Experimentally, LiF (Fm-3m) has a band gap of 14.2 eV (bulk). With HSE06, we obtain for lithium fluoride a calculated E_gap of 11.67 eV.
With r2SCAN, we obtain for FeRh2Cd (No. 123) a volume per atom of 14.8 A^3/atom.
With derived from AFQMC on cohesion (with the RPA's size correction), we obtain for orthorhombic silicon diselenide a correlation part of the cohesive energy of 1.71 eV per atom.
Calculations on PbTi2O6 (No. 12) with G0W0 from r2SCAN yield a minimum over k of Ec(k) − Ev(k) in r2SCAN-based G0W0 of 2.65 eV and a lowest direct bandgap relative to the fundamental bandgap (one-shot GW from r2SCAN) of 0.25 eV.
Calculations on CsPaO3 (No. 221) with HSE06 yield a heat of formation of -3.16 eV per atom.
Experiment gives MgMnGe (P4/nmm) a volume of 17.14 Å³/atom (diffraction). Calculations on MgMnGe (No. 129) with r2SCAN yield a volume per atom of 17.5 A^3/atom.
Calculations on α-Fe2O3 (R-3c) (double counting: following, bands: pbesol, kelvin: 600) with PBEsol+DMFT at 600 K yield a proportion of states on the magnetic ions at that gap's poorer edge of 49 %.
With r2SCAN, we obtain for Tc2Co3Al (No. 65) a heat of formation of -0.10 eV per atom.